First-principles data

Na₆Cu₉P₈O₃₂ [#2] / DFT-r2SCAN / mean atomic volume 11.4 Å3/atom; vs experiment: volume 11.40 Å³/atom (diffraction)
Sr₅P₃H [#193] / r²SCAN+rVV10 / mean atomic volume 25.6 Å3/atom
Ca3Sc2Ge3O12 [Ia-3d] / DFT-r2SCAN / mean atomic volume 12.2 Å3/atom; vs experiment: volume 12.24 Å³/atom (diffraction)
RhCuLi₂O₄ [#10] / r²SCAN+U / mean atomic volume 9.3 Å3/atom
GaZnCuIr [#216] / DFT-r2SCAN / mean atomic volume 13.4 Å3/atom
ZnBaTl₂F₆ [#148] / DFT-r2SCAN / mean atomic volume 18.1 Å3/atom
Zn₅LiF₁₂ [#65] / DFT-r2SCAN / mean atomic volume 11.2 Å3/atom
BaNiN [P4/mmm] / DFT-r2SCAN / mean atomic volume 19.5 Å3/atom; vs experiment: BaNiN (Pnma): volume 19.89 Å³/atom (diffraction)
C₆H₄BrNO₃ [#14] / r²SCAN+rVV10 / mean atomic volume 11.6 Å3/atom; vs experiment: volume 12.58 Å³/atom (293 K, diffraction)
MgNbRhIr [F-43m] / DFT-r2SCAN / mean atomic volume 15.4 Å3/atom
VZnBaF₇ [#14] / r²SCAN+U / mean atomic volume 13.2 Å3/atom
Re₂KCs₃O₈ [#12] / DFT-r2SCAN / mean atomic volume 21.8 Å3/atom
CoRh5Ga6 [Immm] / DFT-r2SCAN / mean atomic volume 13.3 Å3/atom
AcFePtO6 [P312] / r²SCAN+U / mean atomic volume 13.6 Å3/atom
VKCl₄ [#82] / r²SCAN+U+rVV10 / mean atomic volume 27.7 Å3/atom
TbLiTe₂ [#164] / r²SCAN+rVV10 / mean atomic volume 28.3 Å3/atom
Mg2TeS4 [Fdd2] / DFT-r2SCAN / mean atomic volume 21.6 Å3/atom
D022-Ga₃Ti / DFT-r2SCAN / mean atomic volume 15.4 Å3/atom; vs experiment: volume 15.67 Å³/atom (diffraction)
Al₁₂Ru₄Y₃ [#194] / DFT-r2SCAN / mean atomic volume 16.7 Å3/atom
Sr₆Ge₂NF [#225] / r²SCAN+rVV10 / mean atomic volume 26.3 Å3/atom
RuLa₂Si [#160] / r²SCAN+rVV10 / mean atomic volume 29.0 Å3/atom
TiK₂O₂Se [#15] / DFT-r2SCAN / mean atomic volume 20.6 Å3/atom
ScMg2Ga6 [P6/mmm] / DFT-r2SCAN / mean atomic volume 17.8 Å3/atom
Tm₂PrRb₃Te₆ [#12] / r²SCAN+rVV10 / mean atomic volume 37.0 Å3/atom